MgCo2O4 (Fd-3m) was studied in derived from a Pourbaix diagram (r²SCAN+U, with tabulated energies of ions and oxides), where its max. ΔG_pbx per Co atom (pH 14, 0.6 to 1.5 V) equals 0.15 eV.
LiN2V (#33) was studied in a learned potential, where its MLIP-relaxed energy of the most stable alternative polymorph from a structure search relative to the MLIP-relaxed crystal equals -51 meV atom⁻¹.
When As2Te3 (amorphous) is measured, the optical gap is 0.83 eV (298 K, from (αħω)^1/2 extrapolation). rhombohedral arsenic telluride was studied in hybrid DFT (HSE06), where its calculated band gap equals 0.55 eV.
F6PdSn (#87) (double counting: following, kelvin: 600) was studied in PBEsol+DMFT at 600 K, where its magnetic-ion character at the poorer band edge in DMFT, set to 0 if gapless or if a wide band determines the gap equals 83 %.
Within r²SCAN+U, CrMnO3 (#9) is found to have a maximum atomic magnetic moment μ_max of 3.35 μ_B, a μ_0M_s of 0.00 T and an E(lowest non-FM order) − E(FM) of -23 meV per magnetic atom.
As2In2Sr (#194) was studied in hybrid DFT (HSE06), where its calculated band gap equals 0.27 eV.
Within r²SCAN+U, CrMn4O8 (#8) is found to have a volume of 10.5 Å³/atom.
Within an optimally tuned hybrid with spin-orbit coupling, Ag3Bi2Cs3 (#166) is found to have a calculated band gap of 1.60 eV.